Simulation summary

1. Ga4PN3 (R3m): PBEsol formation energy -0.3 eV per atom
2. Ta₂Ni₂Ga (Cmmm): HSE06 (remark: doubtful: it includes the strain energy of another functional's geometry) formation energy -0.3 eV per atom
3. MnFePtAl (F4̄3m): MS0 formation energy -0.6 eV per atom
4. Ca3Pb6BiSb2 (C2/m): HSE06 formation energy -0.4 eV per atom
5. Ti₂RuNiAl₂ (P6̄m2): OFR2 formation energy -0.5 eV per atom
6. RhCu₂Mg₃ (P4/mmm): MACE-MPA-0 (machine-learned potential) formation energy -0.2 eV per atom
7. 3R-silver aluminate: r2SCAN formation energy -2.2 eV per atom
8. TlAgSe (P4/nmm): r2SCAN formation energy -0.3 eV per atom [measured: TlAgSe (Pnma): formation enthalpy = -74.3 kJ/mol (298 K, EMF)]
9. In5GaP5Bi (Pmm2): PBEsol formation energy -0.1 eV per atom
10. B₅P₃BiSb (R3m): HSE06 (remark: doubtful: it includes the strain energy of another functional's geometry) formation energy 0.1 eV per atom
11. MgZn4S2Se3 (R3m): SG4 formation energy -0.8 eV per atom
12. CsCdYF₆ (P312): r2SCAN+D3(BJ)-ATM+SOC formation energy -3.4 eV per atom
13. Sr₄Zr₃PbO₁₂ (P1̄): mBEEF (remark: doubtful: it includes the strain energy of another functional's geometry) formation energy -3.2 eV per atom
14. YAgCuSi₂ (I4̄m2): r2SCAN formation energy -0.5 eV per atom
15. ZrCuAl₂ (P4/mmm): HSE06 formation energy -0.5 eV per atom
16. Al₂NP (P4̄m2): LDA formation energy -0.9 eV per atom
17. AsNbO4 (Cmc21): SevenNet-l3i5 (machine-learned potential) formation energy -1.9 eV per atom
18. MgZn₂WN₄ (I4̄2m): r2SCAN formation energy -0.6 eV per atom
19. ordered ScSi₀.₇₅Ge₀.₂₅ (Cm): rSCAN (remark: doubtful: it includes the strain energy of another functional's geometry) formation energy -0.9 eV per atom
20. ordered Rb₀.₆Li₀.₄I (Immm): r2SCAN+D3(BJ) (remark: doubtful: it includes the strain energy of another functional's geometry) formation energy -1.8 eV per atom
21. Ta₂VMo₃ (P4/mmm): LAK formation energy -0.1 eV per atom
22. Ca₂Sc₃GaTe₈ (Pm): PBEsol formation energy -1.0 eV per atom
23. HfTi₂B₆ (P6/mmm): MACE-MPA-0 (machine-learned potential) formation energy -1.0 eV per atom
24. Ag₂HgSiSTe₃ (Cm): HSE06 formation energy -0.3 eV per atom